Simulation summary

| Crystal | Symmetry | System | Functional | Remark | Result | experiment |
|---|---|---|---|---|---|---|
| ordered Cs0.5Li0.5I | #129 | - | HSE06 hybrid DFT | - | calculated band gap 4.4 eV | - |
| orthorhombic LaInO3 | #62 | Ga substitutional on In, doped with 12.5% gallium | DD-r²SCANH | - | calculated widest gap near the Fermi level 5.362 eV; calculated gap between filled and empty levels 5.362 eV | - |
| Zr3Ag | #223 | - | HSE06 hybrid DFT | - | density of states within about 0.4 eV of the Fermi level 0.833 states/eV per atom | - |
| ordered CdS0.5Te0.5 | #8 | neutral S on the Te site (site 1 of 2), 32-atom host supercell | DD-RSH-CAM | - | calculated widest gap near the Fermi level 1.296 eV; calculated gap between filled and empty levels 1.296 eV | - |
| Sc6Si2Te3Se | #2 | neutral Te vacancy defect (site 1 of 2), 36-site supercell, all Δμ = 0 relative to the elemental phases | rev-vdW-DF2 | doubtful: it includes the strain energy of another functional's geometry | defect formation energy 3.6 eV | - |
| AsO2 | - | Br substitutional on O (site 1 of 3) in a sheet, 1 of 16 replaced | optPBE-vdW | - | net spin moment of the cell 1 μB; largest spin moment on one atom 0.366 μB | - |
| Sr4Pd2LiCuAs4 | #44 | - | r2SCAN meta-GGA | - | mean distance from Li to its 3 nearest neighbours 2.514 Å | - |
| CaTl2I4 | C2/m | - | DFT (PBEsol) | - | hole mass (harmonic mean over directions) 0.491 m_e | - |
| WTi3O8 | #12 | neutral Ti vacancy defect (site 2 of 2), 36-atom host supercell | r2SCAN meta-GGA | - | density of states within about 0.4 eV of the Fermi level 0.298 states/eV per atom; spin polarisation near the Fermi level 30.69 %; net spin moment of the cell 1.911 μB; largest spin moment on one atom 0.249 μB | - |
| MgLaPd2Ga | #119 | Zr substitutional on La, 1 of 5 replaced | r²SCAN+SOC | doubtful: it includes the strain energy of another functional's geometry | substitution energy 1.3 eV | - |
| Li3SbNi2O6 | #12 | neutral Ni vacancy defect, 36-site supercell, all Δμ = 0 relative to the elemental phases | r2SCAN meta-GGA | - | defect formation energy 2.9 eV | - |
| Hf3ZrS5Se3 | P3m1 | neutral S-on-Se antisite (site 3 of 3), 36-atom cell | B3LYP | - | calculated widest gap near the Fermi level 1.429 eV; calculated gap between filled and empty levels 1.429 eV | - |
| Y2Te3 | Fddd | (001) surface, 12.9 Å film | DFT (PBEsol) | - | surface energy 0.4 J/m2 | - |
| MgV2Ga4 | #139 | Ta substitutional on vanadium, 1 of 8 replaced | r2SCAN meta-GGA | doubtful: the cells may be in different spin or electronic states, so their differences needn't come from the stated change | lattice constant a 6.493 Å; lattice constant c 5.330 Å; mean distance from the doped site to its 10 nearest neighbours 2.725 Å; change in volume per atom 4.287 % | - |
| ZrTi4Ir | #12 | (100) face, 8.1 Å thin film | r2SCAN meta-GGA | - | surface energy 2.4 J/m2 | - |
| Ca3Al2Si2 | #71 | - | v2-sregTM | - | density of states within about 0.2 eV of the Fermi level 0.275 states/eV per atom | - |
| Au3In4 | C2/m | neutral In vacancy (10-fold site), 28-atom cell | r2SCAN meta-GGA | - | density of states within about 0.4 eV of the Fermi level 0.358 states/eV per atom | - |
| Mn6Co6WGe5 | #189 | middle dopant–dopant configuration | AM05 | - | density of states within about 0.4 eV of the Fermi level 0.934 states/eV per atom; spin polarisation near the Fermi level -15.36 %; largest spin moment on one atom 2.567 μB | - |
| MnCo3Al2 | #123 | - | PBEsol+DMFT | - | largest lasting moment of a d shell in the paramagnet 3.360 μB; largest instantaneous moment of a d shell 3.561 μB | - |
| Zr6N5 | #12 | - | TASK | - | calculated band gap 0.0 eV | - |
| Cs2SnBrI3 | Immm | neutral Sn vacancy, 35-atom cell | HSE06 hybrid DFT | doubtful | net spin moment of the cell 0.000 μB | - |
| V3CrMn | #63 | (001) face, 6.1 Å thin film | HSE06 hybrid DFT | doubtful: it includes the strain energy of another functional's geometry | surface energy 3.5 J/m2 | - |
| Mg2CdZn2Se5 | #119 | (100) face, 4.1 Å thin film | r2SCAN meta-GGA | - | surface energy 0.4 J/m2 | - |
| ScOsGe | #189 | (10-10) face, 18.0 Å thin film | HSE06 hybrid DFT | doubtful: it includes the strain energy of another functional's geometry | surface energy 2.4 J/m2 | - |
| RuPd2NiGe2 | #137 | (100) face, 3.7 Å thin film | DFT (PBEsol) | - | net moment 0.1 μB/atom | - |
| K2CaBr4 | C2/m | - | HSE06 hybrid DFT | - | calculated smallest direct gap 5.395 eV | - |
| Ga2Al3As3Sb2 | #44 | (100) face, 8.3 Å thin film | HLE17 | - | ionization energy 6.0 eV | - |
| Sc5In3C4S4 | #8 | - | PET-OMat-S (machine-learned potential) | - | energy of formation -0.7 eV/atom | - |
| Mg2ZnCd3SeSTe4 | Cm | - | SG4 | doubtful: it includes the strain energy of another functional's geometry | energy of formation -0.6 eV/atom | - |
| wurtzite ZnTe | #186 | Hg substitutional on Zn, 1 of 18 replaced | HISS | - | calculated widest gap near the Fermi level 2.470 eV; calculated gap between filled and empty levels 2.470 eV | ZnTe (P63mc): band gap 2.3 eV (nanostructure, micro-photoluminescence of single nanowires at room temperature) |
| MgMnIn4S8 | #160 | - | DFT (PBEsol) | - | largest spin moment on one atom 4.101 μB | - |
| Rb2NiBr5 | I4mm | (100) surface, 11.1 Å film | HSE06 hybrid DFT | - | mean distance to the nearest neighbour 2.684 Å; distance between the film's outermost nuclei 10.75 Å; shortest distance between two atoms 2.366 Å | - |